Calculated properties

[PBE] Pt [Fm-3m], at 1.5 GPa: theoretical band gap = 0.0 eV; vs measured: Pt (Fm-3m) at ambient pressure: band gap = 0 eV (a metal, no gap)
[PW91] D022 TiAl3 [I4/mmm, no. 139], -1% uniaxial strain parallel to [110]: theoretical band gap = 0.0 eV; vs measured: unstrained TiAl3 (phase not stated): band gap = 0 eV (metallic, no gap)
[PBEsol] CuPt-ordered InAlP2 [R3m]: theoretical band gap = 1.3 eV; vs measured: Al0.5In0.5P (alloy, F-43m): smallest direct gap = 2.61 eV (film, 6e+17 carriers per cm³, p-type cladding layer in laser structure, photoreflectance)
[HSE03] TiPtSi [Pnma]: theoretical band gap = 0.0 eV
[vdW-DF] 3R-CuAlO2, under 4 GPa: theoretical band gap = 1.9 eV
[PBEsol] Na5LiS3 [Imm2, no. 44]: theoretical band gap = 2.6 eV
[WC] wurtzite GaN: theoretical band gap = 1.9 eV; vs measured: band gap = 3.4 eV (2H)
[PBE0@PBE] w-AlN, under 1.5 GPa: theoretical band gap = 6.2 eV; vs measured: AlN (wurtzite, P63mc) at ambient pressure: band gap = 6.0 eV (300 K)
[GLLB-SC] rock-salt BaSe [Fm-3m], -2% uniaxial strain along [111]: theoretical band gap = 3.8 eV; vs measured: unstrained BaSe (Fm-3m): band gap = 3.7 eV
[GW (G0W0 from PBE)] antifluorite Li2Se, under 1.5 GPa: theoretical band gap = 4.4 eV
[PBE0] zinc-blende BP: theoretical band gap = 2.7 eV; vs measured: band gap = 2.0 eV (adamantine, 300 K)
[PBEsol+SOC] antifluorite Na2Se [Fm-3m], at 2 GPa: theoretical band gap = 2.1 eV
[GW (G0W0 from PBEsol)] BN [F-43m, no. 216], under 12 GPa: theoretical band gap = 6.1 eV; vs measured: BN (cubic, F-43m) at ambient pressure: band gap = 6.0 eV
[HSE06@PBE] SrPbW2O8 [I-4, no. 82]: theoretical band gap = 4.7 eV
[HSE06@PBE] tetragonal PtS: theoretical band gap = 1.5 eV; vs measured: optical gap = 0.8 eV (298 K)
[GW (G0W0 from LDA)] KF [Fm-3m], -1% biaxial strain in the (001) plane: theoretical band gap = 10.2 eV; vs measured: unstrained KF (rocksalt, Fm-3m): band gap = 10.7 eV
[HSE06] antifluorite Li2Te: theoretical band gap = 3.6 eV
[HSE06@PBE] rhombohedral KNbO3 [R3m], at 6 GPa: theoretical band gap = 3.8 eV
[PBEsol] PtAl2 [P-3m1]: theoretical band gap = 0.0 eV; vs measured: PtAl2 (Fm-3m): band gap = 0 eV (a metal, no gap)
[PBEsol] Al3InN4 [Cm, no. 8]: theoretical band gap = 2.2 eV
[HSE06@PBE] Ca2PI [R-3m], at 4 GPa: theoretical band gap = 2.1 eV
[r2SCAN] Zr [Fm-3m]: theoretical band gap = 0.0 eV; vs measured: Zr (phase not stated): band gap = 0 eV (a metal, no gap)
[AM05] Cu2IBr [P-4m2, no. 115]: theoretical band gap = 0.8 eV
[GW (G0W0 from PBE)] zinc-blende SiGe, under 1.5 GPa: theoretical band gap = 1.0 eV; vs measured: Si0.5Ge0.5 (alloy, amorphous): optical gap = 1.45 eV (film, hydrogenated a-Si,Ge:H, about 50 at.% Ge, glow discharge, Tauc plot)